{"formula": "GdPd", "sg": "No. 63", "xc": "r²SCAN+D3", "volume [Å³/atom]": 22.4, "measured": "volume 22.41 Å³/atom (diffraction)"}
{"formula": "Ni2Si", "sg": "No. 62", "xc": "GGA-PBE", "volume [Å³/atom]": 11.0, "measured": "volume 10.87 Å³/atom (diffraction)"}
{"formula": "Li2GeO3", "sg": "No. 36", "xc": "optB86b-vdW", "elastic constant C33 [GPa]": 131, "elastic constant C44 [GPa]": 51.2, "elastic constant C66 [GPa]": 36.0}
{"formula": "MgCu2", "sg": "Fd-3m", "xc": "GGA-PBE", "formation energy [eV/atom]": -0.15, "measured": "formation enthalpy -35.1 kJ/mol, or -0.121 eV/atom (cubic, 298 K)"}
{"formula": "zircon-type TmPO4", "xc": "HSE06", "bulk modulus [GPa]": 156, "measured": "bulk modulus 144 GPa (zircon, 300 K, high-pressure XRD)"}
{"formula": "YbAgGe", "sg": "No. 189", "xc": "r²SCAN+D4", "lattice constant a [Å]": 7.078, "lattice constant c [Å]": 4.224, "measured": "a = 7.05, c = 4.14 Å (ZrNiAl type, 298 K)"}
{"formula": "alunite (KAl3(SO4)2(OH)6)", "xc": "HSE06+D3", "Debye temperature [K]": 697}
{"formula": "Cu", "xc": "rev-vdW-DF2", "lattice constant a [Å]": 3.608, "measured": "a = 3.615 Å (fcc)"}
{"formula": "Cs4Ge(P2Se6)2", "sg": "Pca21", "xc": "GGA-PBEsol", "remark": "it relaxed far from the starting structure", "lattice constant a [Å]": 14.713, "lattice constant b [Å]": 7.415, "lattice constant c [Å]": 24.510, "measured": "a = 14.327, b = 7.62, c = 24.63 Å (293 K, diffraction, on the paper's own axes)"}
{"formula": "RuIn3", "sg": "P42/mnm", "case": "on the r2SCAN structure", "xc": "G0W0 from r²SCAN, plus r²SCAN's shift by spin-orbit coupling", "calculated band gap [eV]": 0.49}
{"formula": "FeSb2O4", "sg": "P42/mbc", "xc": "r²SCAN+U, harmonic", "remark": "with Born charges and ε∞ in PBEsol+U", "highest phonon at Γ with LO-TO splitting [cm⁻¹]": 731}
{"formula": "CuAl2O4 spinel", "xc": "GGA-PBEsol", "volume [Å³/atom]": 9.4, "measured": "volume 9.40 Å³/atom (diffraction)"}
{"formula": "Li2In2GeS6", "sg": "Cc", "xc": "revPBE+D3", "calculated least direct gap [eV]": 2.00, "measured": "optical gap 3.45 eV (at an unstated temperature)"}
{"formula": "chalcopyrite CdGeP2", "sg": "I-42d", "case": "on the r2SCAN structure", "xc": "TASK", "calculated least direct gap [eV]": 1.84, "measured": "band gap 1.72 eV (chalcopyrite, 300 K, direct, undoped)"}
{"formula": "YbB6", "sg": "No. 221", "xc": "vdW-DF-cx", "formation energy [eV/atom]": -0.41}
{"formula": "hexagonal LuMnO3", "sg": "No. 185", "xc": "AM05", "spin moment of Mn [μB]": 3.01, "measured": "ordered moment 3.7 μB (hexagonal YMnO3 type, for Mn, neutron diffraction)"}
{"formula": "Ba(N3)2", "sg": "P21/m", "xc": "r²SCAN+rVV10", "cohesive energy [eV per atom]": 4.72}
{"formula": "CaC2", "sg": "No. 139", "case": "geometry: r2SCAN", "xc": "diffusion Monte Carlo", "cohesive energy [eV per atom]": 5.86}
{"formula": "CsLiSO4", "sg": "Pnma", "xc": "revPBE+D3", "volume [Å³/atom]": 16.7, "measured": "volume 16.25 Å³/atom (diffraction)"}
{"formula": "HgSO4", "sg": "Pmn21", "xc": "GGA-PBE", "calculated least direct gap [eV]": 1.66}
{"formula": "NaCl-type YbSe", "xc": "HSE06, corrected for spin-orbit coupling", "formation energy [eV/atom]": -2.13, "measured": "formation enthalpy -443.9 kJ/mol (298 K)"}
{"formula": "chalcopyrite ZnSnAs2", "xc": "rVV10", "bulk modulus [GPa]": 52}
{"formula": "rock-salt LaTe", "sg": "Fm-3m", "xc": "HSE06", "bulk modulus [GPa]": 60, "measured": "bulk modulus 60.6 GPa"}
{"formula": "B2 TmZn", "xc": "optB88-vdW", "bulk modulus [GPa]": 68, "measured": "bulk modulus 70.7 GPa (300 K)"}